[DFT-r2SCAN] Ba5V5O14 (space group P-3m1), Cr substituting for V (site 2 of 3), 1 in 5: lattice constant a = 5.761 Å, unit-cell edge length c = 12.06 Å, ⟨d⟩ from the doped site to its 6 NNs = 2.010 Å, relative change in volume per atom = -0.203 %
[DFT-r2SCAN] AlNaP₂S₆ (space group Fdd2, no. 43): lattice constant a = 8.202 Å, b lattice parameter = 11.03 Å, unit-cell edge length c = 20.85 Å; vs experimental value: a = 8.04, b = 10.945, c = 20.88 Å (on the paper's own axes)
[HSE06+D3] Ca₂Cl₂S (space group P3̄m1, no. 164): lattice constant a = 4.067 Å, unit-cell edge length c = 9.140 Å, ρ_calc = 2.323 g cm⁻³, avg. NN distance rNN = 2.758 Å, average distance d_avg from S to the 6 nearest atoms = 2.864 Å
[DFT-r2SCAN] Al₂CuGaHf₃Rh₂ (space group Cm, no. 8): lattice constant a = 7.199 Å, b lattice parameter = 12.41 Å, unit-cell edge length c = 3.319 Å
[DFT-r2SCAN] ScAl2Si2 (space group P-3m1): lattice constant a = 4.119 Å, unit-cell edge length c = 6.277 Å, ρ_calc = 2.792 g cm⁻³, avg. NN distance rNN = 2.542 Å, minimum nearest-neighbour distance = 2.469 Å
[DFT-r2SCAN] HfMoO₁₀V₂ (space group Pmn2₁, no. 31), Nb_V (site 2 of 2), 1 out of 4: lattice constant a = 5.633 Å, b lattice parameter = 12.05 Å, unit-cell edge length c = 7.072 Å, ⟨d⟩ from the doped site to its 4 NNs = 1.827 Å, relative change in volume per atom = 2.156 %
[DFT-r2SCAN] AlIn₄P₄Sb (space group Cm, no. 8): lattice constant a = 7.274 Å, b lattice parameter = 4.199 Å, unit-cell edge length c = 17.43 Å
[r2SCAN+D3(BJ)] Nb₂PdS₆ (space group C2/m, no. 12), N_S (site 1 of 3), 1 out of 18: lattice constant a = 11.88 Å, b lattice parameter = 3.239 Å, unit-cell edge length c = 10.00 Å, ⟨d⟩ from the doped site to its 3 NNs = 2.020 Å, relative change in volume per atom = -0.702 %
[DFT-r2SCAN] AuCuS₃Se (space group P2₁/m, no. 11), Ga_Se, 12.5% Ga doping (remark: doubtful: the cells may differ in a second way, such as a distortion that only some of them made, so their differences needn't come from the stated change): lattice constant a = 4.580 Å, b lattice parameter = 6.958 Å, unit-cell edge length c = 7.785 Å, ⟨d⟩ from the doped site to its 3 NNs = 2.651 Å, relative change in volume per atom = -0.275 %
[DFT-r2SCAN] ordered AlAs₀.₆Sb₀.₄ (space group Cm, no. 8), Te_Sb (site 1 of 2), 1 out of 6: lattice constant a = 13.73 Å, b lattice parameter = 4.166 Å, unit-cell edge length c = 10.18 Å, ⟨d⟩ from the doped site to its 4 NNs = 2.727 Å, relative change in volume per atom = -0.275 %
[DFT-r2SCAN] Ti3Ni4Ge2Si2 (space group C2/m): lattice constant a = 7.348 Å, b lattice parameter = 12.28 Å, unit-cell edge length c = 3.729 Å
[DFT-r2SCAN] BW₂ (space group I4/mcm, no. 140), Cr_W, 1 out of 16: lattice constant a = 5.543 Å, unit-cell edge length c = 4.726 Å, ⟨d⟩ from the doped site to its 15 NNs = 2.719 Å, relative change in volume per atom = -1.342 %